DFT results

KMn2Cd2P3 (R-3m) | r2SCAN+rVV10 | mean atomic volume: 22 Å³/atom
MoS2Cl3 (Immm) | DFT (PBE) | mean atomic volume: 26 Å³/atom
hexagonal AuScSi (P-6m2, No. 187) | DFT (r2SCAN) | mean atomic volume: 18 Å³/atom [experiment: volume 17.42 Å³/atom (diffraction)]
tetragonal Mn<sub>2</sub>CuO<sub>4</sub> (P4<sub>1</sub>22, No. 91) | DFT (r2SCAN) | mean atomic volume: 10 Å³/atom [experiment: Mn2CuO4 (Fd-3m): volume 10.25 Å³/atom (diffraction)]
tetragonal CuCsF<sub>4</sub> (P4/mmm, No. 123) | DFT (r2SCAN) | mean atomic volume: 16 Å³/atom
TaReTe2 (P-6) | r2SCAN+rVV10 | mean atomic volume: 27 Å³/atom
hexagonal B<sub>2</sub>O<sub>3</sub> (P6<sub>3</sub>/m, No. 176) | r2SCAN+rVV10 | mean atomic volume: 11 Å³/atom [experiment: B2O3 (P3121): volume 9.05 Å³/atom (diffraction)]
tetragonal PaNSe (P4/nmm, No. 129) | r2SCAN+rVV10 | mean atomic volume: 18 Å³/atom
monoclinic LaI<sub>3</sub> (P2<sub>1</sub>/m, No. 11) | DFT (r2SCAN) | mean atomic volume: 45 Å³/atom
cubic ReCoLa<sub>2</sub>O<sub>6</sub> (Fm-3m, No. 225) | DFT (r2SCAN) | mean atomic volume: 12 Å³/atom
orthorhombic Hf<sub>2</sub>CaO<sub>5</sub> (Imm2, No. 44) | r2SCANh | mean atomic volume: 12 Å³/atom
triclinic AuPbF<sub>8</sub> (P1, No. 1), spin polarization neglected | DFT (r2SCAN) | mean atomic volume: 16 Å³/atom
kesterite SnMnAg<sub>2</sub>Se<sub>4</sub> | DFT (r2SCAN) | mean atomic volume: 27 Å³/atom
NaBaOs2O6 (P4/mmm) | DFT (r2SCAN) | mean atomic volume: 12 Å³/atom
TbMnWO6 (P21) | r2SCAN+U | mean atomic volume: 12 Å³/atom
tetragonal Co<sub>2</sub>La<sub>10</sub>Si<sub>5</sub> (I422, No. 97) | DFT (r2SCAN) | mean atomic volume: 27 Å³/atom